Within B3LYP, 1T-titanium diselenide (P-3m1) (remark: it relaxed far from the starting structure; without LO-TO splitting) is found to have a maximum zone-center phonon frequency (no LO-TO splitting) of 303 1/cm.
triniobium octabromide (R-3m) was studied in revPBE (remark: it relaxed far from the starting structure; without LO-TO splitting), where its maximum zone-center phonon frequency (no LO-TO splitting) equals 289 1/cm. As measured, it has a highest zone-centre phonon of 310 cm⁻¹ (300 K, polarized Raman scattering).
Within LAK, rocksalt tin telluride (Fm-3m) (remark: negative for an imaginary frequency, so the structure is unstable in this method; without LO-TO splitting) is found to have a maximum zone-center phonon frequency (no LO-TO splitting) of -104 1/cm. Measurements on it find a zone-centre TO phonon of 3.2 meV, or 25.8 cm⁻¹ (rock salt, 4 K).
Within revPBE, AsCNb2 MAX phase (remark: without LO-TO splitting) is found to have a maximum zone-center phonon frequency (no LO-TO splitting) of 592 1/cm.
B2 cesium iodide was studied in PET-MAD, harmonic, on a structure that the potential relaxed and DFT didn't (remark: without LO-TO splitting), where its maximum zone-center phonon frequency (no LO-TO splitting) equals 59 1/cm. Experiment gives it a highest zone-centre phonon of 63.71 cm⁻¹ (measured phonon dispersion).
indium phosphide was studied in r²SCANh (remark: without LO-TO splitting), where its maximum zone-center phonon frequency (no LO-TO splitting) equals 300 1/cm. In the lab, it shows a highest zone-centre phonon of 308.2 cm⁻¹ (zincblende, 4.2 K, quoted from earlier work).
Within vdW-DF-cx, B1 rubidium fluoride (remark: without LO-TO splitting) is found to have a maximum zone-center phonon frequency (no LO-TO splitting) of 150 1/cm. Experiment gives it a highest zone-centre phonon of 156 cm⁻¹ (far-infrared reflection).
Within HSEsol, BiTeI (P3m1) (remark: without LO-TO splitting) is found to have a maximum zone-center phonon frequency (no LO-TO splitting) of 156 1/cm. Measurements on it find a highest zone-centre phonon of 150 cm⁻¹ (trigonal layered ambient-pressure phase, single crystal, polarised Raman spectroscopy).
Within r²SCAN+rVV10, rocksalt sodium fluoride (remark: without LO-TO splitting) is found to have a maximum zone-center phonon frequency (no LO-TO splitting) of 272 1/cm. Experimentally, NaF (Fm-3m) has a highest zone-centre phonon of 250.5 cm⁻¹.
rock-salt KCl (Fm-3m) was studied in r²SCAN+D4 (remark: without LO-TO splitting), where its maximum zone-center phonon frequency (no LO-TO splitting) equals 149 1/cm. In the lab, it shows a highest zone-centre phonon of 145.4 cm⁻¹.
Within MS2, zincblende manganese sulfide (remark: without LO-TO splitting) is found to have a maximum zone-center phonon frequency (no LO-TO splitting) of 294 1/cm. Experiment gives MnS (rock salt, Fm-3m) a highest zone-centre phonon of 185 cm⁻¹ (infrared reflectance).
Cs2SnI6 (Fm-3m) was studied in SCAN (remark: without LO-TO splitting), where its maximum zone-center phonon frequency (no LO-TO splitting) equals 157 1/cm.